Calculations on a (0001) film of Ti (about 12 Å thick, with Zr for the outermost Ti) with PBEsol yield a WF of 2.93 eV.

Calculations on a neutral zinc monovacancy (V_Zn) (site 3 of 3) in MgZn3O4 [R3m] (pure-element reservoirs, 32-atom supercell) with PET-OMat-S (machine-learned potential) yield a formation energy E_f of 5.40 eV.

With PBEsol, we obtain for a neutral Ta interstitial in MoTaS4 [P-6m2] (24-atom cell) (remark: doubtful: the average over energy may be far from the value at the Fermi level itself, and can even change the other way) a near-Fermi-level density of states (DOS, window half-width ≈ 0.4 eV) of 0.276 states/eV per atom.

With vdW-DF-cx, we obtain for a neutral oxygen monovacancy (V_O) in Ba2PbTiO6 [Fm-3m] (pure-element reservoirs, 30-atom supercell) a formation energy E_f of 2.45 eV.

With PBE, we obtain for Ta5WC6 [Cmmm] an enthalpy of formation of -0.52 eV/atom.

With PBE, we obtain for a neutral Ga interstitial in GaAlN2 [P3m1] (32-atom cell, from the pure elements) (remark: doubtful: it includes the strain energy of another functional's geometry) a formation energy E_f of 10.21 eV.

With PBEsol, we obtain for HfZrSnGeO8 [Pmmm] a hole eff. mass (directional harmonic avg.) of 1.886 mₑ, a highest Gamma-point phonon wavenumber of the calculated cell of 826.3 cm⁻¹ and a mixing energy relative to HfSn2GeO8 and HfZr2GeO8 in the Pmmm structure of 1.218 meV/atom.

Calculations on PbLi2Sn (110) [Fm-3m] (7.4 Å thick film) with WC (remark: doubtful: it includes the strain energy of another functional's geometry) yield an E_surf of 0.63 J/m².

With LDA, we obtain for SbSeI [Pnma] a theoretical largest spacing between adjacent energy levels near the Fermi level of 1.276 eV and a theoretical electronic gap between occupied and empty levels of 1.276 eV. When it is measured, the optical gap is 1.63 eV (optical absorption).

Calculations on Ba2CaPbNb4O12 [I4/mmm] with SevenNet-0 (machine-learned potential) (remark: doubtful: the cell and its end members may not have kept one structure) yield a mixing energy relative to BaCaNb2O6 and BaPbNb2O6 in the P4/mmm structure of 0.995 meV/atom.

With r²SCAN, we obtain for YAlScGaN4 [Cm] a total (electronic + ionic) dielectric constant of 22.0.

Calculations on GaAl2N3 (100) [Cmc2_1] (14.1 Å thick film) with HSE06@PBE yield a theoretical VBM–CBM gap of 4.08 eV. Experiment gives GaAl2N3 (alloy, P63mc) a band gap of 4.87 eV (film, optical transmittance and reflectance).

Calculations on a neutral hydrogen interstitial defect (H_i) in GeSiO4 [Cmmm] (pure-element reservoirs, 24-atom supercell) with PET-OMat-S (machine-learned potential) yield a formation energy E_f of 1.52 eV.

Calculations on the (110) surface of zinc-blende InP [F-43m] (16.8 Å film) with PBE yield a theoretical lowest direct band-gap energy E_dir of 0.883 eV. Experiment gives bulk InP (sphalerite, F-43m) a band gap of 1.35 eV (at Γ).

With PBE, we obtain for the (010) surface of SnSiO4 [Cmmm] (6.5 Å film) an E_surf of 0.88 J/m².

Calculations on tantalum on the hafnium site (Ta_Hf) in cubic Laves phase HfZn2 (25% Ta doping) with r²SCAN yield a near-Fermi-level density of states (DOS, window half-width ≈ 0.4 eV) of 0.824 states/eV per atom.